DFT results

crystal	space group	case	experiment	method	result
LuAu5	F-43m	-	-	r2SCAN	volume 19 Å³/atom
monoclinic HfO2	P21/c	-1.2% uniaxial strain along [100]	unstrained HfO2 (P21/c): volume 11.53 Å³/atom (diffraction)	r2SCAN	volume 11 Å³/atom
triclinic GaAlIn2B2P6	P1	-	-	PBEsol	bulk modulus 94 GPa
tetragonal Ag2PdZr	I4/mmm	-	-	SevenNet-l3i5 (machine-learned potential)	shear modulus (Hill average) 34.41 GPa; Young's modulus (Hill average) 94.26 GPa; elastic constant C11 153.4 GPa; elastic constant C12 123.5 GPa; elastic constant C13 97.12 GPa; elastic constant C33 148.6 GPa